## tetragonal Ba2OTe (space group #129), -2% biaxial strain in the (001) plane
GAM results
electron effective mass: 0.40 m0

## Fe2PtAl3 (space group P4/mmm), +2% uniaxial strain along [100], other dimensions held
LDA results
remark: doubtful: the result may owe much to the strain of another method's geometry
magnetization M: 0.1 μB/atom

## orthorhombic Au2Ag3NiIn2 (space group #38), on the lattice of Au2Cu3NiIn2
r²SCAN results
calculated E_gap: 0.0 eV

## RuCuZn2 (space group Fm-3m)
PBEsol+SOC results
calculated E_gap: 0.0 eV

## tetragonal ordered Si0.5Ge0.5 (space group #82), on the lattice of SiSn
GFN1-xTB (tight binding) results
Hill shear modulus: 28.24 GPa
Young's modulus (Voigt–Reuss–Hill average): 70.24 GPa
elastic stiffness coefficient c11: 82.54 GPa
elastic stiffness coefficient c12: 27.66 GPa
elastic stiffness coefficient c13: 26.85 GPa
elastic stiffness coefficient c33: 83.33 GPa

## orthorhombic KCaNb2O6 (space group #65)
r²SCAN results
volume: 13 Å^3/atom

## rhombohedral Pb4Sn3Te7 (space group #160)
SevenNet-0 (machine-learned potential) results
elastic stiffness coefficient c44: 35.58 GPa
ν_VRH: 0.266
speed of sound (longitudinal, polycrystalline): 3.082 km/s
shear sound speed (polycrystalline): 1.742 km/s
elastic Debye temperature θD: 177.5 K

## hexagonal WN (space group #194)
r²SCAN results
volume: 10 Å^3/atom
measured: WN (P-6m2): volume = 10.23 Å³/atom (diffraction)